First-principles data

GGA-PBE run on (0001)-oriented omega-phase hafnium surface, 16.2 Å film finished: calculated band gap = 0.00 eV; vs lab value: bulk Hf (hcp, P63/mmc): band gap 0 eV (a metal, no gap)
HSE run on Li3Cl2I [I4/mmm] finished: calculated band gap = 5.69 eV
PBE+D4 run on (111)-oriented fcc gold surface, 9.4 Å film finished: calculated band gap = 0.00 eV; vs lab value: bulk Au (Fm-3m): band gap 0 eV (a metal, no gap)
GLLB-SC run on SnSi5 [Imm2] finished: calculated band gap = 0.66 eV
PBE0@PBE run on CuPt-ordered GaP0.5As0.5 finished: calculated band gap = 2.48 eV; vs lab value: GaP0.5As0.5 (alloy, F-43m): band gap 2.0 eV (300 K)
HSE06@PBE run on (100)-oriented θ-alumina surface, 22.9 Å film finished: calculated band gap = 6.16 eV; vs lab value: bulk Al2O3 (θ, C2/m): band gap 7.4 eV
rev-vdW-DF2 run on (100)-oriented Sr2TiSnO6 surface [I4/m], 11.2 Å film finished: calculated band gap = 2.62 eV
PBE+D3(BJ) run on BiSb3Se2Te2S2 [Cm] finished: calculated band gap = 0.23 eV
LDA run on (010)-oriented ordered Ga1.5Al0.5NP surface [Cm], 5.3 Å film finished: calculated band gap = 0.84 eV
HSE03 run on Li2NbBiO6 [R-3] finished: calculated band gap = 2.60 eV
GGA-PBE run on zinc-blende CdTe [F-43m] finished: calculated band gap = 0.61 eV; vs lab value: band gap 1.45 eV (bulk)
r²SCAN run on (100)-oriented ordered Ga0.4Al0.6Sb surface [Imm2], 4.4 Å film finished: calculated band gap = 1.54 eV
GLLB-SC run on GeSi2N4 [P21/m] finished: calculated band gap = 5.72 eV
PBE+D3(BJ) run on BiSbTe3 [R3m] (remark: doubtful: the gap is so narrow that the bands may be crossed or inverted) finished: calculated band gap = 0.08 eV
HSE06@PBE run on (001)-oriented B1 aluminum nitride surface, 4.0 Å film finished: calculated band gap = 4.14 eV; vs lab value: bulk AlN (P63mc): band gap 6.1 eV (direct)
rev-vdW-DF2 run on MoSSe [P3m1] finished: calculated band gap = 0.27 eV; vs lab value: MoSSe (P3m1): optical gap 1.78 eV (film, 1 layer, 0 K, photoluminescence of the neutral exciton)
GGA-PBEsol run on nickel disilicide, (111)-oriented film, about 9 Å thick, with V for the outermost Si finished: calculated band gap = 0.00 eV
r²SCAN+D3(BJ) run on ZrTiSi2 [Pmn21], (010) surface, 20.1 Å film finished: calculated band gap = 0.00 eV
HSE06@PBE run on ordered GeS0.5Se0.5 [P21/m] finished: calculated band gap = 1.66 eV; vs lab value: GeS0.5Se0.5 (alloy, Pnma): band gap 1.38 eV (polarised absorption and photoreflectance)
GGA-PBE run on low cristobalite (silica) finished: calculated band gap = 5.53 eV; vs lab value: SiO2 (α-quartz, P3121): band gap 8.9 eV
WC run on (100)-oriented ordered Ge0.5Si0.5O2 surface [Cmmm], 6.1 Å film finished: calculated band gap = 2.95 eV
GGA-PBEsol run on PdNiGe2 [P21/m] finished: calculated band gap = 0.00 eV
HSE06+D3(BJ) run on (11-20)-oriented ordered Zn0.5Hg0.5S0.5Te0.5 surface [P3m1], 4.3 Å film finished: calculated band gap = 2.93 eV
r²SCAN run on (11-20)-oriented AlNbN2 surface [R-3m], 5.8 Å film finished: calculated band gap = 0.00 eV
GGA-PBE run on Cd6Te2S3Se [Cm] finished: calculated band gap = 0.62 eV
HSE run on Al3GaN4, sheet finished: calculated band gap = 3.91 eV
HSE03 run on CdSe, (10-10) film, about 11 Å thick finished: calculated band gap = 1.93 eV
PBE+D2 run on Ge2CSi3N8 [Pm] finished: calculated band gap = 1.60 eV
GGA-PBEsol run on CuAu-ordered Al0.5Ga0.5N finished: calculated band gap = 2.60 eV
GGA-PBE run on Zn2HfGeO6 [R3] finished: calculated band gap = 3.14 eV
HSE run on ScSbGa2YN5 [Imm2] finished: calculated band gap = 0.00 eV
LDA run on Ti3GaAl2 [P2/m] finished: calculated band gap = 0.00 eV